Formula  Space group  System  Functional  Remark  Theoretical smallest direct gap [eV]  measured
TiO₂  P6₂22  -  HSEsol  -  5.097  TiO2 (anatase, I41/amd): smallest direct gap = 3.98 eV (experiment quoted from earlier work)
ZrTiO4  C2/m  (110) surface, 7.3 Å film  PW91  -  3.398  bulk ZrTiO4 (alloy, Pbcn): band gap = 3.65 eV (diffuse reflectance at room temperature)
CdZn₂SSe₂  Cm  (010)-oriented surface, 8.1 Å thick film  HSE06@PBE  -  2.673  -
ordered Ge₀.₇₅Si₀.₂₅  Imm2  -  GGA-PBE  -  0.158  -
HfPtS4  P2/m  sheet, 1 layer  LDA (VWN)  doubtful: the cell's symmetry or starting geometry may have kept it from a lower structure  1.018  -
Ga2TeSe  Cm  sheet, 2 layers  DFT-LDA  -  1.433  GaTe0.5Se0.5 (alloy, monoclinic, C2/m): band gap = 1.8 eV (nanostructure, photoluminescence)
Pb₆S₅Se  P3̄m1  -  HSE06@PBE  -  0.831  -
ordered Hg₀.₅Zn₀.₅S₀.₅Se₀.₅  P3m1  -  HSE  -  0.832  -
InGaPSb  P3m1  (11-20) surface, 8.4 Å film  HSE  -  1.938  -
ordered Sn₀.₅Si₀.₅O₂  Pmn2₁  (100)-oriented surface, 7.5 Å thick film  PBE+D3(BJ)  doubtful: the cell's symmetry or starting geometry may have kept it from a lower structure  0.424  -
zircon-type BiVO₄  -  (110)-oriented surface, 5.2 Å thick film  HSEsol  -  4.692  -
monoclinic Ba₂BiTaO₆  -  -  r²SCAN  -  2.888  Ba2BiTaO6 (R-3): band gap = 3.2 eV (film, 40 nm, optical absorption)
ordered Bi₂S₁.₅Te₁.₅  Cm  -  HSEsol  -  0.740  Bi2S1.5Te1.5 (alloy, R-3m): band gap = 0.2 eV (ARPES at 10-80 K)
ordered CdS₀.₅Se₀.₂₅Te₀.₂₅  Cm  (010)-oriented surface, 10.7 Å thick film  GGA-PBEsol  -  1.374  -
rocksalt ZnO  Fm3̄m  -  HSE  -  3.861  ZnO (wurtzite, P63mc): band gap = 3.37 eV (bulk)
GeSb₂S₂Te₂  R3m  -  HSE  -  0.797  -